[HSE06] ordered W₀.₅Mo₀.₅S₂ (P6̄m2), at 0.5 GPa: calculated bandgap energy = 1.32 eV; vs experiment: W0.5Mo0.5S2 (alloy, P63/mmc) at ambient pressure: band gap 1.4 eV (photoluminescence at ambient conditions)
[vdW-DF] ordered W₀.₇₅Mo₀.₂₅Se₂ (Pmm2), -1.5% (010) biaxial strain: calculated bandgap energy = 0.90 eV
[HSE06] WTe₂, free-standing 2D crystal: calculated bandgap energy = 1.68 eV
[HSE06@PBE] clinopyroxene MgGeO₃, +3.6% [001] uniaxial strain, lateral dimensions fixed: calculated bandgap energy = 4.28 eV; vs experiment: unstrained MgGeO3 (Pbca): optical gap 5.68 eV (polycrystal, 295 K, diffuse reflectance)
[TPSS] chalcopyrite MgSiN₂, uniaxially strained by +3% along [110]: calculated bandgap energy = 3.65 eV; vs experiment: unstrained MgSiN2 (Pna21): band gap 5.6 eV (X-ray emission and absorption)
[r2SCAN] Ca3Pb (Pm-3m), -0.8% uniaxial strain along [001]: calculated bandgap energy = 0.00 eV
[PBE] Cu₃Zn₂ (R3̄m), +4.5% (0001) biaxial strain: calculated bandgap energy = 0.00 eV
[HSE06@PBE] ordered Na₀.₂₅Rb₀.₇₅H (Pmmm), uniaxially strained by -0.5% along [010]: calculated bandgap energy = 3.31 eV
[RPBE] Ba₂LaNbS₆ (C2/m): calculated bandgap energy = 0.83 eV
[GW (G0W0@PBEsol)] Na₂CaOF₂ (P4/mmm), +1% (001) biaxial strain: calculated bandgap energy = 4.63 eV
[HSE06] Li₅PS₄Cl₂ (Amm2), uniaxially strained by +1.5% along [010]: calculated bandgap energy = 4.01 eV
[PBEsol0] zinc blende InP (F4̄3m): calculated bandgap energy = 1.98 eV; vs experiment: band gap 1.35 eV (300 K)
[HSE06@PBE] cubic K₂SnBr₆ (Fm3̄m), lattice fixed to that of K₂SeBr₆: calculated bandgap energy = 2.11 eV
[HSE06@PBE] GeP, free-standing 2D crystal: calculated bandgap energy = 2.32 eV
[WC] SnGeSSe, free-standing 2D crystal: calculated bandgap energy = 0.85 eV
[GLLB-SC] Cd2MgS3 (P3m1), +2.4% biaxial strain in the (0001) plane: calculated bandgap energy = 3.00 eV